crystal  space group  functional  remark  bulk modulus B$_{0}$ [GPa]  measured
cubic scandium nitride  -  r2SCAN  -  212  bulk modulus = 221 GPa (powder, synchrotron XRD in a diamond anvil cell to 53.9 GPa)
Se  Pm-3m  PBEsol  -  81  Se (hexagonal, P3121): bulk modulus = 7.9 GPa (piston displacement)
LaYTa2O8  C2  MACE-MPA-0 (machine-learned potential)  -  138  -
Al$_{3}$Co  Pm$\bar{3}$m  PET-OMat-S (machine-learned potential)  -  132  -
In$_{4}$As$_{2}$PSb  P$\bar{4}$2m  PBEsol  -  54  -
Mg$_{3}$InPt$_{4}$Zn$_{4}$  Pmm2  PET-MAD-S 1.6 (machine-learned potential)  -  116  -
mercury telluride  F$\bar{4}$3m  PBE  -  34  bulk modulus = 42.3 GPa
AgCuIn$_{4}$  I422  MACE-MPA-0 (machine-learned potential)  -  54  -
TaNb2Cr3N6  P31m  PET-OMat-S (machine-learned potential)  -  196  -
NbMo$_{5}$  P2/m  PET-MAD-S 1.6 (machine-learned potential)  -  170  -
HfTi3N4  Pm-3m  SevenNet-l3i5 (machine-learned potential)  -  274  -
PtNiGeSi  Pmn2$_{1}$  MACE-MPA-0 (machine-learned potential)  -  150  -
Sn$_{3}$GeSSe$_{7}$  Pm  SevenNet-0+D3(BJ) (machine-learned potential)  -  25  -
KAgCu$_{6}$O$_{4}$  R$\bar{3}$m  PBEsol  -  76  -
Al2AsSb  Pmm2  PBEsol  -  61  -
MnFe3  Cmmm  MEAM (force field)  -  165  -
Co$_{4}$Pt$_{2}$Ni  C2/m  MACE-MPA-0 (machine-learned potential)  -  220  -
In$_{2}$SeS  P6$_{3}$mc  rVV10  -  29  -
CoCu  C2/m  MEAM (force field)  -  172  -
Co5Pt4Pd  P4/mmm  EAM (force field)  -  225  -
B1 titanium carbide  -  r2SCAN  -  263  bulk modulus = 242 GPa (NaCl structure, from elastic constants)
W4Ta3Mo  Pm  PET-OMat-S (machine-learned potential)  -  239  -
SnSiC2  P-4m2  optB88-vdW  -  159  -
Hf$_{4}$Si$_{3}$GeO$_{16}$  P$\bar{4}$3m  MACE-MPA-0+D3(BJ) (machine-learned potential)  -  105  -
LiGaS2  R3m  PBE  -  38  -
HfZr$_{2}$VN$_{4}$  Cmmm  MACE-MPA-0 (machine-learned potential)  -  224  -
SrHfCd$_{4}$Sb$_{4}$  P2/m  MACE-MPA-0 (machine-learned potential)  doubtful: it relaxed to a cell whose proportions differ from the given one's by over 8%  42  -
Zn$_{5}$S$_{4}$Se  R3m  Stillinger-Weber (force field)  -  83  -
Ti$_{2}$ZrCN$_{2}$  P3m1  PET-OMat-S (machine-learned potential)  -  248  -
Cs2MgCdBr6  P-3m1  PET-MAD-S 1.6+D3(BJ) (machine-learned potential)  -  16  -
BiSb3Se2Te3S  Cm  PET-OMAD-S+D3(BJ) (machine-learned potential)  -  45  -
CoNi4Al5  P4/m  MACE-MPA-0 (machine-learned potential)  -  174  -